When thallium manganese chloride (TlMnCl$_4$) (R-3) is calculated with DFT (r2SCAN), the calculated least direct gap is 1.32 eV. When BeFO$_3$P (P222$_1$) is calculated with hybrid DFT (HSE06), the calculated least direct gap is 8.52 eV. When silver tantalum sulfide (AgTaS$_3$) (Cmcm) is calculated with hybrid DFT (HSE06), the calculated least direct gap is 0.89 eV, the density is 6.84 g/cm³ and the energy above competing phases is 19 meV/atom. Experimentally, AgTaS3 (phase not stated) has a density of 6.82 g/cm³ (orthorhombic, layered). When tin vanadium fluoride (SnVF$_8$) (Cmmm) is calculated with hybrid DFT (HSE06), the calculated least direct gap is 4.07 eV. When Cl$_3$Cu$_3$Te$_4$ (C222$_1$) is calculated with hybrid DFT (HSE06), the calculated least direct gap is 1.64 eV. We ran hybrid DFT (HSE06) on AgBaFS (P4/nmm) and found that its calculated least direct gap is 2.50 eV, its density is 5.79 g/cm³ and its energy above competing phases is -10 meV/atom. When potassium hafnium iodide (K$_2$HfI$_6$) (Fm-3m) is calculated with hybrid DFT (HSE06), the calculated least direct gap is 2.91 eV. When F$_5$OV$_2$ (C2) is calculated with r²SCAN+U, the calculated least direct gap is 0.56 eV. We ran hybrid DFT (HSE06) on lead zinc fluoride (Pb$_2$ZnF$_6$) (I4/mmm) and found that its calculated least direct gap is 6.20 eV. We ran hybrid DFT (HSE06) on GeHf$_3$O$_7$ (R3m) and found that its calculated least direct gap is 4.63 eV, its calculated band gap with spin-orbit coupling is 4.41 eV, its density is 9.51 g/cm³ and its energy above competing phases is 163 meV/atom. We ran hybrid DFT (HSE06) on potassium thallium chromium fluoride (KTl$_2$CrF$_6$) (Fm-3m) and found that its calculated least direct gap is 4.61 eV. We ran r²SCAN0 on magnesite (magnesium carbonate) and found that its calculated least direct gap is 9.05 eV, its density is 3.07 g/cm³ and its energy above competing phases is -162 meV/atom. Experiment gives it a density of 2.96 g/cm³ (hexagonal, 293 K). We ran r²SCAN+rVV10 on RbTl2SbF6 (P1) and found that its calculated least direct gap is 4.42 eV. We ran hybrid DFT (HSE06) on Cd3Se3I4 (Pm) and found that its calculated least direct gap is 2.17 eV, its density is 3.98 g/cm³ and its energy above competing phases is 34 meV/atom. We ran hybrid DFT (HSE06) on cesium bismuth aluminum oxide (Cs$_2$BiAlO$_4$) (Pmn2$_1$) and found that its calculated least direct gap is 4.22 eV. We ran r²SCAN+D4 on C$_2$Cl$_3$N (P2$_1$/m) and found that its calculated least direct gap is 4.60 eV. We ran hybrid DFT (HSE06) on Cl$_2$Hg$_3$Te$_2$ (I2$_1$3) and found that its calculated least direct gap is 3.01 eV. When it is measured, the smallest direct gap is 2.82 eV (295 K, absorption edge). We ran r²SCAN+U on F$_2$Fe$_5$O$_6$ (C2) and found that its calculated least direct gap is 1.14 eV. When MnAsO$_4$ (manganese(III) arsenate) (Cmmm) is calculated with r²SCAN+U, the calculated least direct gap is 2.40 eV. When CsCl-type thallium(I) fluoride (Pm-3m) is calculated with hybrid DFT (HSE06), the calculated least direct gap is 2.92 eV, the density is 9.37 g/cm³ and the energy above competing phases is 146 meV/atom. Measurements on TlF (Pbcm) find a density of 8.23 g/cm³ (277 K). We ran r²SCAN+U on potassium lead vanadium oxide (KPbVO$_4$) (P-3m1) (nonmagnetic calculation) and found that its calculated least direct gap is 3.33 eV. When RbTaF6 (Fm-3m) is calculated with hybrid DFT (HSE06), the calculated least direct gap is 8.86 eV and the density is 2.96 g/cm³. We ran hybrid DFT (HSE06) on thallium titanium telluride (Tl$_4$TiTe$_4$) (P2$_1$/c) and found that its calculated least direct gap is 2.06 eV and its calculated band gap with spin-orbit coupling is 1.71 eV. We ran hybrid DFT (HSE06) on Ca$_2$La$_2$O$_3$Te$_2$ (I4/mmm) and found that its calculated least direct gap is 3.03 eV.